How well do first-principles methods describe C4H14Cl4CuN2 (P21/c)?

### Volume
| source | value | notes |
|---|---|---|
| r2SCAN+rVV10 | 9.95 Å³/atom | calculated |
| measured | 10.38 Å³/atom | 295 K, diffraction |
| measured | 11.18 Å³/atom | diffraction |